In experiments on SrBiO2Cl (Cmcm), the band gap is 3.5 eV (powder). According to DFT-HSE06, orthorhombic SrBiO2Cl (Cmcm) has a calculated least direct gap of 4.60 eV. At the DFT-r2SCAN level, a tetragonal CuPN2(102) slab (I-42d) shows a surface energy of 1.65 J/m2. According to DFT-HSE06, monoclinic silver orthovanadate has a calculated least direct gap of 2.45 eV and a calculated band gap with spin-orbit coupling of 2.03 eV. At the HSE06, as a correction to r2SCAN+rVV10 level, a rhombohedral CaGeBr4(0001) slab (R-3m) shows an ionisation energy by HSE06 of 7.09 eV and an electron affinity by HSE06 at the most stable face of 4.13 eV.